compound, symmetry, case, functional, remark, result, measured
elemental selenium, P3121, -, PBE+D3(BJ), -, calculated max. energy gap near E_F 0.457 eV; calculated highest occupied to lowest unoccupied eigenvalue gap 0.457 eV, "band gap = 1.8 eV (hexagonal selenium, quoted experimental value)"
2H-aluminium nitride, -, "(10-10) face, film thickness 10.8 Å", HSE06@PBE, -, EA 2.57 eV, AlN (P63mc): electron affinity = 1.9 eV
HfSSe, C2/m, -, PET-MAD-S 1.6+D3(BJ) (machine-learned potential), -, E_f -1.72 eV per atom, -
spinel MnRh2O4, -, "neutral Rh-on-Mn antisite defect, simulation box of 28 atoms", DFT-PBEsol, -, calculated max. energy gap near E_F 0.238 eV; calculated highest occupied to lowest unoccupied eigenvalue gap 0.238 eV, -
chalcopyrite CuTlSe2, -, "(1 1 0) face, film thickness 4.1 Å", hybrid DFT (HSE06), -, calculated minimum vertical band gap 0.923 eV, -
Zn6SeTe5, C2, "(100) surface, 12.7 Å film", HSE06@PBE, -, calculated minimum vertical band gap 2.449 eV, -
A-type lutetium sesquioxide, -, "(0001) face, film thickness 17.3 Å", PBE+D3, -, ionization potential (IP) 6.59 eV, -
ordered W0.5Mo0.5O3, Amm2, "atomically thin sheet, 1-layer-thick film", DFT-PBE, doubtful: it includes the strain energy of another functional's geometry, E_f -2.01 eV per atom, -